When Fe2IrTcO8 (Cmm2) is calculated with r²SCAN, the largest local moment is 3.71 μ_B, the net magnetization is 0.00 T, the unsigned degree of spin polarisation at EF is 90 % and the energy advantage of parallel spin alignment over the best alternative arrangement is -111.5 meV per magnetic atom.
When tetragonal ThI2Br2 (P4bm) is calculated with r²SCAN+rVV10, the D_calc is 6.02 g/cm³, the energy relative to competing phases is 69 meV/atom and the cohesive energy Ec is 4.06 eV/atom.
When GdPdSi (P-6m2) is calculated with r²SCAN, the largest local moment is 7.09 μ_B, the net magnetization is 0.00 T, the unsigned degree of spin polarisation at EF is 0.0 % and the energy advantage of parallel spin alignment over the best alternative arrangement is -8 meV per magnetic atom.
We ran r²SCAN+rVV10 on hexagonal lutetium chloride (LuCl3) (P63/m) (NM calculation) and found that its formation enthalpy is -2.58 eV/atom. In experiments on LuCl3 (C2/m), the formation enthalpy is -925.9 kJ/mol, or -2.399 eV/atom.
We ran r²SCAN on orthorhombic AlCo3FeSi (Immm) and found that its net magnetization is 1.00 μB/atom.
When orthorhombic CdBiO2Br (Amm2) is calculated with HSE06, the calculated Eg is 2.98 eV. Experimentally, CdBiO2Br (alloy, I4/mmm) has a band gap of 2.76 eV (nanostructure, diffuse reflectance).
We ran r²SCAN+rVV10 on Zr2CI2 (P-3m1) and found that its V/N is 22.9 A^3/atom.
When cubic AgCs (Pm-3m) is calculated with GGA-PBE, the D_calc is 4.30 g/cm³, the cohesive energy Ec is 1.56 eV/atom and the Fermi-level density of states is 0.04 per eV per atom.
We ran r²SCAN on KTaO3 (C2/m) and found that its formation enthalpy is -2.87 eV/atom. In the lab, KTaO3 (perovskite, Pm-3m) shows a formation enthalpy of -1408 kJ/mol (powder, calorimetry).
When monoclinic cesium chromate (Cs2CrO4) (P21/m) is calculated with r²SCAN, the weight fraction released as O2 in the first step is 3.5 %.
We ran r²SCAN+rVV10 on trigonal titanium nitride iodide (TiNI) (P3m1) and found that its calculated difference between the minimum direct gap and the fundamental band gap of the freestanding monolayer is 0.71 eV, its IP of the freestanding monolayer is 4.30 eV, its work function difference ΔΦ between the two faces of a free-standing layer is 0.56 eV, its calculated band gap shift of the free-standing single layer relative to the bulk is 0.10 eV and its isolated-layer net areal moment density m/A is 0 μB per nm².
When cubic FeMgK2H6 (Fm-3m) is calculated with r²SCAN, the V/N is 10.8 A^3/atom.
When hexagonal CrLiRbO4 (P63) is calculated with r²SCAN, the calculated direct band gap is 3.32 eV.
We ran the RPA on formation and cohesion (on PBEsol's orbitals) on B33 AlZr (remark: from hcp Zr) and found that its RPA formation energy is -0.50 eV/atom. Experiment gives it a formation enthalpy of -106 kJ/mol, or -0.5493 eV/atom (Knudsen effusion).
When matlockite-type calcium fluorobromide is calculated with r²SCAN, the calculated Eg is 5.89 eV.
We ran a test of r²SCAN+rVV10's magnetic order (no splitting calculated) on orthorhombic rhenium tetrachloride (ReCl4) (P21212) and found that its average altermagnetic splitting ⟨ΔE⟩ from HSE06 is 0.000 eV.